First-principles data

crystal  symmetry  case  method  remark  result  expt.
orthorhombic CaPtPb<sub>2</sub>O<sub>6</sub>  Cmmm  -  r2SCAN+SOC  doubtful  density of states within about 0.2 eV of the Fermi level 0.165 states/eV per atom  -
orthorhombic magnesium metasilicate (MgSiO<sub>3</sub>)  Ibam  -  SevenNet-0 (machine-learned potential)  -  formation energy -2.81 eV/atom  MgSiO3 (enstatite, Pbca): formation enthalpy -1548.9 kJ/mol (298 K)
orthorhombic PbSi<sub>3</sub>CGe<sub>3</sub>  Pmm2  +3.6% biaxial strain parallel to (100)  DFT-HSE06  -  energy relative to the unstrained cell 31.12 meV/atom; mean in-plane stress, positive in tension 6.418 GPa  -
LuTaN2O  Pmc21  -  MACE-MPA-0 (machine-learned potential)  -  volume 12.8 Å³/atom  -
trigonal In<sub>2</sub>NAs  P3m1  -1.5% biaxial strain parallel to (10-10)  DFT-HSE06  -  density of states within about 0.2 eV of the Fermi level 0.107 states/eV per atom  -
In2BP3  I-4m2  -1.5% biaxial strain in the (001) plane  DFT-r2SCAN  -  lattice constant a 3.714 Å; lattice constant c 17.42 Å; density 4.608 g/cm³; mean distance to the nearest neighbour 2.302 Å; shortest distance from B to its first shell of neighbours 2.130 Å; longest distance from B to its first shell of neighbours 2.130 Å  -
LiBa2AgSb2  P-6m2  -  mBJ  -  electron effective mass 0.37 m_e  -
trigonal BaH<sub>2</sub>CdO<sub>2</sub>Cl<sub>2</sub>  P3m1  -  rev-vdW-DF2  -  hole mass (harmonic mean over directions) 2.507 m_e  -
LaLiSTe  R-3m  +1.5% biaxial strain in the (10-10) plane, other dimensions held  DFT-HSE06  -  calculated band gap 2.86 eV  -
MgZn5TeSSe4  Cm  -  DFT-r2SCAN  -  mean distance from S to its 4 nearest neighbours 2.401 Å; mean distance from Te to its 4 nearest neighbours 2.646 Å  -
tetragonal TiAuZn  P4mm  -  PET-OMat-S (machine-learned potential)  -  lowest optical phonon at the zone centre (negative if imaginary) 59.29 cm⁻¹  -
PtSi  C2/m  -  vdW-DF3-opt2  -  volume 16.3 Å³/atom  PtSi (Pnma): volume 14.79 Å³/atom (diffraction)
tetragonal B<sub>2</sub>NP  P-4m2  -  DFT-HSE06  -  calculated band gap 1.31 eV  -
orthorhombic Hf<sub>2</sub>SnGeO<sub>8</sub>  C222  -  DFT-HSE06  -  calculated band gap 4.80 eV  -
rhombohedral Hf<sub>2</sub>W<sub>3</sub>Pt  R-3m  -  DFT-PBEsol  -  density of states within about 0.2 eV of the Fermi level 0.834 states/eV per atom; shear modulus (Hill average) 92.28 GPa; Young's modulus (Hill average) 244.9 GPa; elastic constant C11 373.7 GPa; elastic constant C12 190.4 GPa; elastic constant C13 145.3 GPa  -
trigonal Ga<sub>2</sub>GeSb<sub>2</sub>Te<sub>7</sub>  P-3m1  using the Sc<sub>2</sub>GeSb<sub>2</sub>Te<sub>7</sub> cell parameters  r2SCAN+rVV10  -  lowest optical phonon at the zone centre (negative if imaginary) -75.47 cm⁻¹  -
monoclinic Pt<sub>4</sub>Se<sub>3</sub>S<sub>5</sub>  Pm  -  BEEF-vdW  doubtful: it relaxed to a cell whose proportions differ from the given one's by over 8%  bulk modulus 26 GPa  -
trigonal BaBiPO<sub>6</sub>  P312  -  DFT-r2SCAN  without LO-TO splitting  highest zone-center phonon 713 cm-1  -
cubic TiPtCoAl  F-43m  -  PBEsol+SOC  not the ground state  magnetic moment 0.41 μB/atom  -
alpha-zinc pyrovanadate  C2/c  (001)-plane biaxial strain: +3%, cell clamped out of plane  r2SCAN+D3(BJ)-ATM  -  calculated band gap 2.94 eV  -
trigonal Pt<sub>2</sub>Al<sub>3</sub>  P-3m1  -  r2SCAN-L  -  formation energy -0.98 eV/atom  formation enthalpy -475 kJ/mol (quoted from the de Boer and Pretorius compilations)
tetragonal LaFe<sub>2</sub>Ge<sub>2</sub>  I4/mmm  -0.8% uniaxial strain parallel to [100]  DFT-PBEsol  -  volume 16.6 Å³/atom  -
monoclinic InAl<sub>3</sub>AsSb<sub>3</sub>  Cm  +3% biaxial strain parallel to (001)  DFT-r2SCAN  -  energy relative to the unstrained cell 15.73 meV/atom; mean in-plane stress, positive in tension 2.809 GPa  -
orthorhombic Al<sub>3</sub>PAsSb  C222  -3% uniaxial strain parallel to [010]  B3PW91  -  calculated band gap 2.02 eV  -
orthorhombic SrO<sub>4</sub>Br<sub>2</sub>  Ccce  -  rVV10  -  volume 17.4 Å³/atom  -
CaAlLaGa  F-43m  -  PET-OMat-S (machine-learned potential)  -  volume 26.3 Å³/atom  -
monoclinic Cs<sub>2</sub>Ag<sub>2</sub>ThS<sub>4</sub>  C2/m  -  DFT-r2SCAN  -  static dielectric constant 11.2  -
CsCaLaCl6  P312  -  DSH  -  calculated band gap 9.38 eV  -
trigonal SrOs<sub>2</sub>O<sub>6</sub>  P-31m  -  SOGGA11  -  formation energy -1.14 eV/atom  -
LaTiBiO6  P312  -  DFT-PBEsol  -  bulk modulus 129 GPa  -
calcite-type cadmium(II) carbonate  -  at 1.5 gigapascals  M08-HX  -  calculated band gap 8.17 eV  -
monoclinic AlGa<sub>3</sub>NAs<sub>3</sub>  Pm  -  DFT-HSE06  -  calculated band gap 0.00 eV  -